{"compound": "K2AuP", "space_group": "Cmcm", "method": "HSE", "theoretical band gap [eV]": 1.49}
{"compound": "CaSe2", "space_group": "I4/mcm", "method": "r²SCAN", "theoretical band gap [eV]": 0.76}
{"compound": "MgNiGe2O6", "space_group": "R3", "method": "HSE", "theoretical band gap [eV]": 4.86}
{"compound": "chalcopyrite ZnSiAs2", "system": "start: HSE06", "experiment": "band gap = 1.7 eV (chalcopyrite, 298 K)", "method": "GW (G0W0@HSE06)", "theoretical band gap [eV]": 2.07}
{"compound": "SnSiC2", "space_group": "Pna21", "method": "HSE", "theoretical band gap [eV]": 3.26}
{"compound": "cubic CdS", "space_group": "F-43m", "experiment": "band gap = 2.4 eV (sphalerite)", "method": "DD-r2SCANH with spin-orbit coupling", "theoretical band gap [eV]": 2.62}
{"compound": "Zr2Zn3Al", "space_group": "R-3m", "method": "GGA-PBEsol", "theoretical band gap [eV]": 0.00}
{"compound": "SiSe2", "space_group": "P-3m1", "experiment": "SiSe2 (phase not stated): band gap = 2.4 eV", "method": "HSE06+D3", "theoretical band gap [eV]": 1.04}
{"compound": "Ba3LaAu4", "space_group": "P4/mmm", "method": "r²SCAN", "theoretical band gap [eV]": 0.00}
{"compound": "Sc5Ir4Si10", "space_group": "P4/mbm", "experiment": "band gap = 0 eV (a metal, no gap)", "method": "r²SCAN", "theoretical band gap [eV]": 0.00}
{"compound": "Tm2O2(CN2)", "space_group": "P-3m1", "method": "HSE", "remark": "4f levels left out", "theoretical band gap [eV]": 5.27}
{"compound": "GeS2", "space_group": "P63mc", "experiment": "GeS2 (phase not stated): band gap = 3.4 eV", "method": "an optimally tuned hybrid with spin-orbit coupling", "theoretical band gap [eV]": 1.26}
{"compound": "La3BeCrS7", "space_group": "P63", "method": "HSE", "theoretical band gap [eV]": 2.16}
{"compound": "V4Pd5", "space_group": "I4/mmm", "method": "r²SCAN", "theoretical band gap [eV]": 0.00}
{"compound": "MgGa2SiN4", "space_group": "Pmn21", "method": "evGW0", "theoretical band gap [eV]": 5.10}
{"compound": "In7GaAs8", "space_group": "F-43m", "method": "HSE", "theoretical band gap [eV]": 0.43}
{"compound": "CdSiN2", "space_group": "Pna21", "method": "r²SCAN", "theoretical band gap [eV]": 1.99}
{"compound": "MgInGaO4", "space_group": "R3m", "method": "DD-r2SCANH with spin-orbit coupling", "theoretical band gap [eV]": 5.03}
{"compound": "ordered ZnGe0.5Si0.5As2", "space_group": "I-4", "method": "HSE", "theoretical band gap [eV]": 1.41}
{"compound": "HgAs2O6", "space_group": "P-31m", "method": "an optimally tuned hybrid with spin-orbit coupling", "theoretical band gap [eV]": 3.09}
{"compound": "KInW2O8", "space_group": "P-3m1", "method": "DD-r2SCANH with spin-orbit coupling", "theoretical band gap [eV]": 8.33}
{"compound": "Na5GaGe2", "space_group": "P21/m", "method": "DD-RSH-CAM with spin-orbit coupling", "theoretical band gap [eV]": 0.45}
{"compound": "betaII-Li3VO4", "experiment": "optical gap = 3.87 eV (single crystal, UV-visible transmission edge)", "method": "HSE06 with spin-orbit coupling", "theoretical band gap [eV]": 5.74}
{"compound": "AgCd2AlTe4", "space_group": "I-42m", "method": "HSE", "theoretical band gap [eV]": 1.83}